Simulation summary

[HSE06] BaSbO3 in P-1, No. 2: compression modulus = 137 GPa
[r2SCAN] InAl4P3Sb2 in R3m, No. 160: a-axis length = 4.128 Å, c = 50.67 Å, ρ = 3.725 g/cm³, mean distance to the closest neighbouring atom = 2.442 Å
[r2SCAN] RuAl in P4/mmm: compression modulus = 223 GPa [lab value: RuAl (Pm-3m): bulk modulus 208 GPa (polycrystal, experimental column of Table 8)]
[rVV10] Ta2SnVS8 in Pmm2 (remark: without LO-TO splitting): highest-frequency Γ mode without LO–TO splitting = 372 cm^-1